Computed values

## Se8 Sn3 Zr1 [P-3m1, No. 164]
r²SCAN+D3(BJ) results
calculated E_gap: 0.4 eV

## Al1 Ga1 O3 (11-20) surface [R-3, No. 148], 4.9-Å-thick slab
HSE06@PBE results
calculated E_gap: 3.8 eV
lab value: Al1 Ga1 O3 (alloy, R-3c): band gap 6.45 eV (film, XPS energy-loss onset)

## costibite (CoSbS), (100) slab, 3.6-Å-thick slab
DFT (PBE) results
calculated E_gap: 0.2 eV
lab value: bulk CoSbS (Pbca): band gap 0.69 eV (polycrystal, Arrhenius slope of the intrinsic resistivity above 700 K)

## Ge2 Si1 [I4/mmm, No. 139], sheet, 1L nanosheet
DFT (r2SCAN) results
calculated E_gap: 0.0 eV

## Ge1 Hf1 N8 Sn4 [Pm, No. 6]
HSEsol results
calculated E_gap: 1.7 eV

## LiNbS3 [R3c], (11-20) surface, 6.3 Å film
HSE06@PBE results
calculated E_gap: 2.2 eV

## cubic CsPbBr3
LDA (VWN) results
calculated E_gap: 1.5 eV

## As2 Cu1 Y1 [P4/nmm, No. 129]
vdW-DF results
calculated E_gap: 0.0 eV

## Al2 In1 O6 Sc1 [R3, No. 146]
DFT (PBEsol) results
calculated E_gap: 3.3 eV

## HfZrO4 [P21/c], (010) surface, 7.3 Å film
DFT (PBEsol) results
calculated E_gap: 3.6 eV

## 6R-PbI2, sheet, 2L
hybrid DFT (HSE06) results
calculated E_gap: 3.2 eV
lab value: PbI2 (P63mc): optical gap 2.58 eV (nanostructure, 3 layers, 3 nm, 4 K, exciton photoluminescence peak wavelength)

## hexagonal close-packed Ni (10-10) surface, 6.5-Å-thick slab
DFT (PBE) results
calculated E_gap: 0.0 eV
lab value: bulk Ni (phase not stated): band gap 0 eV (a metal, no gap)

## Ba1 Ca8 Sr1 (110) surface [P4/m, No. 83], 18.6-Å-thick slab
DFT (PBEsol) results
calculated E_gap: 0.0 eV

## hexagonal ZnSe (10-10) surface, 10.5-Å-thick slab
DFT (PBE) results
calculated E_gap: 1.7 eV
lab value: bulk ZnSe (wurtzite, P63mc): band gap 2.8 eV

## Au2 Th1 [P6/mmm, No. 191]
DFT (r2SCAN) results
calculated E_gap: 0.0 eV

## ZrO2 [P42/nmc]
GW (G0W0 from PBE) results
calculated E_gap: 5.5 eV
lab value: band gap 5.8 eV (tetragonal)

## Al3 O6 Y1 [R3, No. 146]
GW (G0W0 from PBE) results
calculated E_gap: 7.5 eV

## Al2 C1 S1 [R3m, No. 160]
DFT (r2SCAN) results
calculated E_gap: 0.0 eV

## HgTe [P3221], (10-10) surface, 9.6 Å film
HSE06@PBE results
calculated E_gap: 1.2 eV
lab value: bulk HgTe (phase not stated): band gap 0.0 eV (zero-gap material)

## Hf1 Pt3 Se4 Te4 [P3m1, No. 156], sheet, 2L
DFT (r2SCAN) results
calculated E_gap: 0.2 eV

## Br1 Cl5 K6 (110) surface [P2/m, No. 10], 7.9-Å-thick slab
hybrid DFT (HSE06) results
calculated E_gap: 4.5 eV

## Li1 Pd2 Sb1 (110) surface [Fm-3m, No. 225], 6.8-Å-thick slab
DFT (r2SCAN) results
calculated E_gap: 0.0 eV

## WS2 [P63/mmc], sheet, 2 layers
DFT (LDA) results
calculated E_gap: 1.2 eV
lab value: WS2 (P63/mmc): optical gap 2.09 eV (film, 1 layer, 0 K, A exciton in transmission)

## C1 Nb2, (100) film, with a thickness of about 11 Å
DFT (LDA) results
calculated E_gap: 0.0 eV